{"formula": "AlSiCN", "sg": "P3m1", "case": "V substituting for Si, 1 in 18", "xc": "r²SCAN+D3(BJ)-ATM", "remark": "doubtful: it includes the strain energy of another functional's geometry", "energy of substitution [eV]": 2.09}
{"formula": "In3AlPSb3", "sg": "R3m", "case": "Bi substituting for Sb (next to 1 Al and 3 In), 16.7% Bi", "xc": "HSE06", "average DOS within approximately ±0.4 eV of the Fermi level [states/eV per atom]": 0.025}
{"formula": "hexagonal GaYO3", "sg": "#185", "xc": "SevenNet-l3i5 (machine-learned potential)", "ΔEf [eV per atom]": -2.71}
{"formula": "Cu2MgSiTe4", "sg": "#121", "case": "gallium on the silicon site, substituted fraction x = 1/4", "xc": "MACE-MPA-0 (machine-learned potential)", "energy of substitution [eV]": -0.59}
{"formula": "ZnNi6Mn", "sg": "#123", "case": "indium on the zinc site, substituted fraction x = 1/4", "xc": "SOGGA", "average DOS within approximately ±0.4 eV of the Fermi level [states/eV per atom]": 1.180, "DOS spin polarization near EF [%]": -4.49, "total spin magnetic moment of the cell [μ_B]": 21.28, "largest on-site spin moment [μ_B]": 3.059}
{"formula": "orthorhombic CuGeO3", "sg": "Pmma", "case": "P substituting for O (3-fold site), 1 in 24", "xc": "HSE06+D3(BJ)", "remark": "not the ground state; doubtful", "theoretical maximum bandgap in the neighbourhood of the Fermi energy [eV]": 1.319, "theoretical HOMO-LUMO gap [eV]": 1.319, "total spin magnetic moment of the cell [μ_B]": 5, "measured": "undoped CuGeO3 (orthorhombic chain germanate, Pmma): band gap = 3.5 eV (optical absorption)"}
{"formula": "Bi2Pb2AsPO10", "sg": "#1", "xc": "HSE06", "ΔEf [eV per atom]": -1.55}
{"formula": "SrMgS2O8", "sg": "R-3", "case": "neutral O interstitial, 48-atom cell", "xc": "PBE0-1/3", "theoretical maximum bandgap in the neighbourhood of the Fermi energy [eV]": 9.105, "theoretical HOMO-LUMO gap [eV]": 9.105}
{"formula": "magnesium sesquicarbide(0 0 1)", "sg": "#58", "case": "3.7 Å thick film", "xc": "MS-PBEl", "ionization potential (IP) [eV]": 3.74}
{"formula": "CuLaO3(1 1 0)", "sg": "#57", "case": "7.6 Å thick film", "xc": "vdW-DF-C09", "remark": "doubtful: it includes the strain energy of another functional's geometry", "surface energy σ [J m⁻²]": 1.37}
{"formula": "Ca3PtAl3Sn2", "sg": "P-62m", "xc": "vdW-DF3-opt1", "average DOS within approximately ±0.2 eV of the Fermi level [states/eV per atom]": 0.378}
{"formula": "Ti8SiGeC4S2", "sg": "#44", "xc": "r²SCAN", "mean atomic volume [A^3/atom]": 12.8}
{"formula": "WMo2Ge4Si2", "sg": "Fmm2", "case": "(110) surface, 8.0 Å film", "xc": "HSE06", "theoretical band-gap energy [eV]": 0.00}
{"formula": "NaAgF2", "sg": "P63/mmc", "case": "neutral Na-on-Ag antisite, 32-atom cell, from the pure elements", "xc": "TM", "remark": "doubtful: it includes the strain energy of another functional's geometry", "formation enthalpy [eV]": -3.25}
{"formula": "Ti5NbAl6", "sg": "Immm", "case": "neutral O interstitial, 36-atom cell", "xc": "r²SCAN", "average DOS within approximately ±0.4 eV of the Fermi level [states/eV per atom]": 0.678}
{"formula": "Ag8Ge", "sg": "C2/m", "xc": "HSE12s", "remark": "doubtful", "average DOS within approximately ±0.4 eV of the Fermi level [states/eV per atom]": 0.218}